Computed values

| Compound | Symmetry | System | Functional | Remark | Volume [Å³ per atom] | experiment |
|---|---|---|---|---|---|---|
| cubic SrTiO3 | Pm-3m | - | PET-OMat-S+D3(BJ) (machine-learned potential) | - | 12.0 | volume = 11.91 Å³/atom (diffraction) |
| double perovskite MgLa2ZrO6 | - | - | MACE-MPA-0 (machine-learned potential) | - | 13.6 | - |
| Mo2O3S3 | Cmm2, #35 | - | PET-OMat-S+D3(BJ) (machine-learned potential) | doubtful: it relaxed to a cell whose proportions differ from the given one's by over 8% | 22.9 | - |
| VCo2NiSi2 | Pmn21 | at 2 GPa | SevenNet-l3i5 (machine-learned potential) | - | 11.6 | - |
| MgIr4O8 | R3m, #160 | - | GGA-PBEsol | - | 12.2 | - |
| Mo3SnTe8 | Pmm2, #25 | - | rev-vdW-DF2 | - | 27.2 | - |
| ReSSe | P63mc, #186 | - | PBE+D3(BJ) | - | 17.8 | - |
| Ga3AlSb4 | R3m | - | PET-MAD-S 1.6 (machine-learned potential) | - | 29.1 | - |
| WSeO6 | Fm-3m, #225 | - | MACE-MPA-0 (machine-learned potential) | - | 12.9 | - |
| Ni | Fm-3m, #225 | - | GGA-PBE | - | 10.9 | volume = 10.94 Å³/atom (293 K, diffraction) |
| ordered Ba0.5Sr0.5TiO3 | Fm-3m, #225 | - | GGA-PBEsol | - | 12.2 | - |
| NbMo2HfS8 | P-6m2 | - | vdW-DF-cx | - | 18.8 | - |